First-principles data

zirconium molybdenum ruthenium silicide Zr2MoRu3Si3 (Amm2) / GGA-PBEsol / atomic volume 15.0 Å^3/atom
C54 TiSi2, uniaxially strained by -1.5% along [100] / GGA-PBE / atomic volume 14.1 Å^3/atom [measured: unstrained TiSi2 (Fddd): volume 14.14 Å³/atom (diffraction)]
rutile ZnF2 / PBE0@PBE / calculated electronic band gap 6.81 eV [measured: band gap 7.0 eV]
lanthanum lutetium oxide LaLuO3 (P3m1), (0001) in-plane biaxial strain of +1.5% / GW (G0W0 from PBE) (remark: doubtful: the result may have an error that comes from the set-up or the analysis) / calculated electronic band gap 5.18 eV [measured: LaLuO3 (Pnma): optical gap 5.6 eV (at an unstated temperature, on a single crystal)]
B2 CoAl, uniaxially strained by +2.25% along [001] / PET-MAD-S 1.6 (machine-learned potential) / lowest Γ-point phonon frequency excluding acoustic modes (imaginary reported as negative) 345.1 cm^-1
wurtzite ZnS (P63mc) / PBE+D3(BJ) / atomic volume 19.5 Å^3/atom [measured: volume 19.81 Å³/atom (diffraction)]
bismuth aluminum oxide BiAlO3 (P3m1) / PBE+D3(BJ) / formation energy -1.78 eV/atom
Al2Cu (P4/mmm) / DFT-LDA / mean density of states in a window of roughly ±0.2 eV centred on E_F 0.300 states/eV per atom
HfMoCN (Pm), +1.5% biaxial (001) strain at constant perpendicular cell length / GGA-PBE / mean density of states in a window of roughly ±0.4 eV centred on E_F 0.355 states/eV per atom
ilmenite-type LiNbO3 (R-3) / GGA-PBE / total energy with respect to the R-3c structure -11.01 meV per atom
Sn3S4Se2, sheet, +1.5% uniaxial strain in its plane, at right angles to a shortest lattice vector, other dimensions held / GGA-PBEsol / hole conductivity effective mass (directional harmonic mean) 0.392 mₑ / strain energy 1.676 meV per atom / in-plane uniaxial stress (+ tensile, − compressive) 1.026 N/m
GeSi2N4 (Imma), (001) in-plane biaxial strain of +0.8% / GGA-PBE / calculated lowest direct bandgap 1.828 eV
IrSb3 (Im-3), +1.6% uniaxial strain along [111] / r²SCAN / atomic volume 25.6 Å^3/atom [measured: unstrained IrSb3 (Im-3): volume 24.76 Å³/atom (diffraction)]
calcium copper phosphide CaCuP (P63/mmc), (0001) in-plane biaxial strain of +0.5% / r²SCAN / strain energy 0.452 meV per atom / direction-averaged in-plane stress σ_ip (positive for tension) 1.053 GPa
Ga3AsSb2 (P3m1), (0001) in-plane biaxial strain of +2% / DFT-LDA / atomic volume 26.6 Å^3/atom
Ti3Nb3Al2C4 (P3m1) / PET-MAD-S 1.6 (machine-learned potential) / incompressibility 180 GPa